C6H15BaO13P3 (P-1): theory against experiment

Volume
- calculated, r2SCAN+rVV10: 9.95 Å³/atom
- experiment: 10.31 Å³/atom (293 K, diffraction)